Simulation summary

Within PET-MAD-S 1.6 (machine-learned potential), TaNb2GeO8 in Pmm2, #25 (pressurized to 8 GPa) is found to have a volume per atom of 10.3 Å3/atom.

Within PBE, AgIrMoTi in Pmm2, #25 is found to have a volume per atom of 15.7 Å3/atom.

Within PBEsol, Al6MoTi in P4/mmm, #123 ((001)-plane biaxial strain: -2.4%) is found to have a volume per atom of 14.6 Å3/atom.

Experimentally, unstrained GaN (P63mc) has a volume of 11.52 Å³/atom (diffraction). wurtzite GaN in P63mc (-1.5% uniaxial strain along [0001]) was studied in Tersoff (force field), where its volume per atom equals 11.3 Å3/atom.